Relaxed structures from a DFT study of 3C-SiC (F-43m) with In on 3.7% of the C sites (1.8×10²¹ cm⁻³); periodic array of neutral dopants, at the undoped r2SCAN lattice

They can include metastable forms, forms that only their symmetry keeps from distorting, and reference structures, such as a clean host or a free molecule. Many lattices were held, and may come from another functional.

A doped cell (InSi27C26, net moment 0.9 μB), relaxed in r2SCAN on the undoped crystal's lattice:
{"group": "F-43m", "cell": {"a": 13.07}, "sites": [["C", "16e", 0.0833, 0.0833, 0.4167], ["C", "16e", 0.0834, 0.0834, 0.0834], ["C", "24g", 0.0833, 0.25, 0.25], ["C", "48h", 0.0797, 0.0797, 0.7489], ["In", "4d", 0.25, 0.25, 0.75], ["Si", "4b", 0, 0, 0.5], ["Si", "16e", 0.1499, 0.1499, 0.8501], ["Si", "16e", 0.1666, 0.1666, 0.1666], ["Si", "24f", 0, 0, 0.1669], ["Si", "48h", 0.0005, 0.1666, 0.3334]]}
